First-principles data

S3Sb2, freestanding sheet, isotropic in-plane strain of -1% by PBEsol+D3 (remark: without LO-TO splitting) → top zone-centre optical mode 303 cm⁻¹
orthorhombic AgAu2In (Pmm2) by revTPSS → calculated energy gap 0.00 eV
rh-In2O3, +3% equibiaxial strain in (0001), other strain components zero by PBEsol → conduction-band effective mass 0.12 m₀ [measured: unstrained In2O3 (Ia-3): electron mass 0.3 m_e (density-of-states)]
orthorhombic FeMnNiPt (Pmmm), strained +6.75% in shear between [100] and [010] by SevenNet-l3i5 (machine-learned potential) → energy relative to the unstrained structure 11.20 meV/atom, τ_shear 4.364 GPa
cubic F3In (Pm-3m) by PET-MAD-S 1.6 (machine-learned potential) → bulk modulus B_0 100 GPa
monoclinic HfO2 by GW (G0W0@PBE) → calculated energy gap 5.65 eV [measured: band gap 6.0 eV (monoclinic, approximate)]
willemite-II N4Si3 (I-43d), +3% equibiaxial strain in (001), other strain components zero by HSE06@PBE → calculated energy gap 5.31 eV [measured: unstrained N4Si3 (amorphous): band gap 5.0 eV (stoichiometric)]
stannite Cu2HgSiTe4 (I-42m) by WC → bulk modulus B_0 54 GPa
GeScInSe4 (I-4m2) by optB88-vdW (remark: doubtful) → density of electronic states g(E) within roughly 0.2 eV on either side of the Fermi level 0.223 states/eV per atom
cubic O6PbSnTi2 (Fm-3m) by SevenNet-0 (machine-learned potential) → lowest zone-center optical phonon frequency (negative if imaginary) -209.4 cm⁻¹
Ga2S3 (R-3) by PBE (remark: without LO-TO splitting) → top zone-centre optical mode 326 cm⁻¹ [measured: Ga2S3 (Cc): highest zone-centre phonon 407 cm⁻¹ (powder, Raman scattering)]
trigonal ClSbTa (P3m1), at 6 GPa by PBE+D3(BJ) → dilatation ΔV/V -8.375 %
TaMoS4 (P-3m1), +1.6% biaxial strain in the (10-10) plane by r²SCAN+rVV10 → density of electronic states g(E) within roughly 0.4 eV on either side of the Fermi level 0.304 states/eV per atom
orthorhombic NaO3Ta (Pnma) by r2SCAN → crystal density 6.530 g/cm^3, average nearest-neighbor distance 2.001 Å, lattice parameter a 5.154 Å, unit-cell parameter b 10.51 Å, c-axis length 4.729 Å, avg. NN distance at the Na site (4 neighbors) 2.226 Å [measured: density 7.119 g/cm³ (perovskite type, X-ray cell volume), a = 3.88 Å (perovskite, slightly distorted cubic, 298 K, pseudocubic cell, on the paper's own axes)]
orthorhombic Ni3Pd2Pt3 (Pmmm) by PBEsol → net magnetic moment μ 0.43 Bohr magnetons per atom
NaRb3H4 (Pmmm), +1% uniaxial strain along [010] by LDA → atomic volume 21.8 A^3/atom
cubic MnO3Sr (Pm-3m) by PBEsol (remark: not the ground state; doubtful) → density of electronic states g(E) within roughly 0.2 eV on either side of the Fermi level 0.282 states/eV per atom, spin polarization near the Fermi level 97.42 %
CoFe (Cmm2), +1.5% biaxial strain in the (010) plane by WC (remark: doubtful: it includes the strain energy of another functional's geometry) → energy relative to the unstrained structure 3.136 meV/atom
ScPO4 (I-4), +1.6% biaxial strain in the (001) plane by r2SCAN → calculated energy gap 5.65 eV [measured: unstrained ScPO4 (I41/amd): band gap 7.2 eV]
trigonal BIn2Sb3 (P-3m1), +2% biaxial strain parallel to (11-20) by PBEsol → density of electronic states g(E) within roughly 0.2 eV on either side of the Fermi level 0.443 states/eV per atom, half-trace of the in-plane stress tensor (compression negative) 1.778 GPa
S2Sn, freestanding sheet, isotropic in-plane strain of +1.5% by HSE06@PBE → calculated energy gap 2.46 eV
cubic Ba2O6TiZr (Fm-3m), -1.2% [001] uniaxial strain by SevenNet-0+D3(BJ) (machine-learned potential) → atomic volume 13.9 A^3/atom
monoclinic C2Ge2Si3Sn (Pm), at 15 GPa by rev-vdW-DF2 → calculated energy gap 0.00 eV
trigonal B5InN5P (P3m1) by r²SCAN+D3(BJ) → density of electronic states g(E) within roughly 0.4 eV on either side of the Fermi level 0.264 states/eV per atom
tetragonal Ga2Se4Zn (I-4), fixed CdGa2Se4 cell by GLLB-SC → calculated energy gap 2.21 eV [measured: unstrained Ga2Se4Zn (I-4): band gap 2.47 eV (powder, 295 K, diffuse reflectance)]
AuAgGa4 (Pmn21), +1.6% biaxial strain in the (010) plane by PET-OMAD-S (machine-learned potential) (remark: doubtful: it relaxed to a cell whose proportions differ from the given one's by over 8%) → atomic volume 17.6 A^3/atom
NaLiTe2 (P63/mmc), at 1.5 GPa by PBEsol → calculated energy gap 0.00 eV
trigonal HfN3Zr2 (P-3m1), +0.75% [0001] uniaxial strain by PBE → lattice parameter a 3.226 Å, c-axis length 8.001 Å, crystal density 9.278 g/cm^3, average nearest-neighbor distance 2.273 Å, shortest Zr–neighbor distance in the first coordination shell 2.288 Å, longest Zr bond length in the first coordination shell 2.327 Å
trigonal InLaO3 (P3m1) by LDA → conduction-band effective mass 0.29 m₀
SrTiO3 (R3m) by PBEsol (remark: without LO-TO splitting) → top zone-centre optical mode 544 cm⁻¹ [measured: SrTiO3 (cubic perovskite, Pm-3m): highest zone-centre phonon 546 cm⁻¹ (earlier experimental reports)]
rhombohedral perovskite CsGeI3, -0.5% biaxial strain parallel to (11-20) by PBEsol → direction-averaged hole mass m_h (harmonic mean) 0.142 m₀, energy relative to the unstrained structure 0.173 meV/atom, half-trace of the in-plane stress tensor (compression negative) -0.136 GPa
WVS2Se2 (P3m1), +1% biaxial strain in the (0001) plane by PBE+D3(BJ) → strain perpendicular to the (0001) plane -0.358 %